{"compound": "Br2Sc", "space_group": "Fm-3m, No. 225", "method": "rev-vdW-DF2", "electronic density of states near the Fermi level (within about 0.2 eV) [states/eV per atom]": 1.992, "⟨vF⟩ [10⁵ m/s]": 1.182}
{"compound": "Ga4InN6Sc", "space_group": "P3m1, No. 156", "method": "MACE-MPA-0 (machine-learned potential)", "C44 [GPa]": 33.44}
{"compound": "1T-TaSe2", "space_group": "P-3m1", "system": "-4.5% biaxial strain in the (0001) plane, other dimensions held", "method": "r²SCAN+rVV10", "calculated band gap [eV]": 0.00, "experiment": "unstrained TaSe2 (P63/mmc): band gap 0 eV (a metal, no gap)"}
{"compound": "L12 Ga3Lu", "method": "MACE-MPA-0 (machine-learned potential)", "E_form [eV atom⁻¹]": -0.51, "experiment": "formation enthalpy -209 kJ/mol (high-temperature direct synthesis calorimetry)"}
{"compound": "La4LiMnO8", "space_group": "Cmmm, No. 65", "method": "PBE+U", "highest spin moment of any atom [μ_B]": 3.720, "experiment": "La4LiMnO8 (alloy, I4/mmm): ordered moment 3.61 μB (for Mn, 2 K, neutron powder diffraction)"}
{"compound": "AsB2N", "space_group": "P-6m2, No. 187", "system": "lattice fixed to that of B2NP", "method": "LDA", "remark": "without LO-TO splitting", "highest optical phonon frequency at Γ [cm^-1]": 1387}
{"compound": "MoSSe", "space_group": "P-6m2", "system": "+3% biaxial strain in the (0001) plane", "method": "LDA", "average volume per atom [A^3/atom]": 18.9}
{"compound": "AlAs2Ga", "space_group": "R3m, No. 160", "system": "lattice fixed to that of GaAlP2", "method": "PBE", "calculated smallest direct gap [eV]": 1.381}